Simulation summary

Calculations on AlS (space group P63/mmc) (at 3 GPa) with optPBE-vdW yield a volume of 20.8 Å³/atom.

With DFT (r2SCAN), we obtain for tetragonal VRu₂Zn (space group P4/mmm, No. 123) a volume of 13.3 Å³/atom.

Calculations on ZnAgVO4 (space group I-4) with hybrid DFT (HSE06) yield a volume of 15.6 Å³/atom.

With CHGNet 0.3.0 (machine-learned potential), we obtain for tetragonal NaLiCdTiO₄ (space group I4̄, No. 82) (+3% equibiaxial strain in (001)) a volume of 14.1 Å³/atom.

Calculations on cubic LiAg₂AlF₆ (space group Fm3̄m, No. 225) with MS0 yield a volume of 11.3 Å³/atom.

Calculations on TiCd2 (space group P6/mmm) with DFT (LDA) yield a volume of 18.0 Å³/atom.

With r²SCAN+rVV10, we obtain for tetragonal Cs₄In₄PoTe₃ (space group I4mm, No. 107) a volume of 42.6 Å³/atom.

With rev-vdW-DF2, we obtain for SrPbCd2O2S2 (space group P3m1) a volume of 22.3 Å³/atom.

Calculations on PdIn (space group Pnma) with rev-vdW-DF2 yield a volume of 18.6 Å³/atom.

Calculations on tetragonal PbO₂ (space group I4₁/amd, No. 141) (+1.5% equibiaxial strain in (100)) with DFT (PBEsol) yield a volume of 16.4 Å³/atom. In experiments on unstrained PbO2 (P42/mnm), the volume is 13.87 Å³/atom (diffraction).

With PET-OMAD-S (machine-learned potential), we obtain for tetragonal KNa₂SbO₄ (space group I4̄2m, No. 121) a volume of 16.4 Å³/atom.

With DFT (r2SCAN), we obtain for cubic PdAl₂ (space group Fm3̄m, No. 225) (+1.2% equibiaxial strain in (001)) a volume of 17.3 Å³/atom.

With TM, we obtain for hexagonal Ta₄ZnGeC₂ (space group P6̄m2, No. 187) a volume of 14.0 Å³/atom.

With PET-MAD-S 1.6 (machine-learned potential), we obtain for Cd2HgSe2Te (space group P3m1) a volume of 31.1 Å³/atom.

Calculations on monoclinic Ca₂MgN₂ (space group C2/m, No. 12) (+1% equibiaxial strain in (001)) with AM05 yield a volume of 17.3 Å³/atom.

Calculations on cubic GeO (space group P2₁3, No. 198) with vdW-DF3-opt2 yield a volume of 14.5 Å³/atom.

With DFT (LDA), we obtain for trigonal Mg₂Zn₂S₃Te (space group P3m1, No. 156) a volume of 22.4 Å³/atom.

With DFT (r2SCAN), we obtain for cubic PbBr₂ (space group Fm3̄m, No. 225) a volume of 33.3 Å³/atom. Measurements on PbBr2 (Pnma) find a volume of 30.34 Å³/atom (diffraction).

With HISS, we obtain for orthorhombic MgHg₂SSe₂ (space group Cmc2₁, No. 36) a volume of 26.6 Å³/atom.

With HSE12s, we obtain for tetragonal Ti₃Au (space group P4/mmm, No. 123) (+2% equibiaxial strain in (001)) a volume of 17.3 Å³/atom. As measured, unstrained Ti3Au (Pm-3m) has a volume of 17.83 Å³/atom (diffraction).

Calculations on rhombohedral LaAuGa₂ (space group R3̄m, No. 166) (+1.5% equibiaxial strain in (0001)) with AM05 yield a volume of 21.7 Å³/atom.

With PET-OMat-S (machine-learned potential), we obtain for C54 TiSi2 (space group Fddd) (-0.8% biaxial strain in the (100) plane) a volume of 14.0 Å³/atom. Measurements on unstrained TiSi2 (Fddd) find a volume of 14.14 Å³/atom (diffraction).

With BEEF-vdW, we obtain for GeSi10C (space group P3m1) a volume of 19.0 Å³/atom.

Calculations on CaCdF4 (space group P4/mmm) with hybrid DFT (HSE06) yield a volume of 13.5 Å³/atom.

With hybrid DFT (HSE06), we obtain for hexagonal HfTe (space group P6̄m2, No. 187) (under 4 GPa) a volume of 22.4 Å³/atom.

With PET-OMat-S (machine-learned potential), we obtain for rutile RuO₂ (-2.25% equibiaxial strain in (001)) a volume of 10.3 Å³/atom. In experiments on unstrained RuO2 (P42/mnm), the volume is 10.46 Å³/atom (diffraction).

With M06-SX, we obtain for La3AlS (space group Pm-3m) a volume of 33.2 Å³/atom.

Calculations on BaLaPt4 (space group F-43m) with MS-B86bl yield a volume of 20.1 Å³/atom.

Calculations on trigonal Ga₃NPSb (space group P3m1, No. 156) with DFT (r2SCAN) yield a volume of 19.8 Å³/atom.

Calculations on Ga2S3 (space group Imm2) (+1% biaxial strain in the (001) plane) with DFT (r2SCAN) yield a volume of 22.1 Å³/atom. Measurements on unstrained Ga2S3 (Cc) find a volume of 21.34 Å³/atom (294 K, diffraction).

Calculations on zinc-blende BeS (space group F-43m) with OFR2 yield a volume of 14.3 Å³/atom.

With hybrid DFT (HSE06), we obtain for orthorhombic CdSbP (space group I2₁2₁2₁, No. 24) a volume of 26.7 Å³/atom.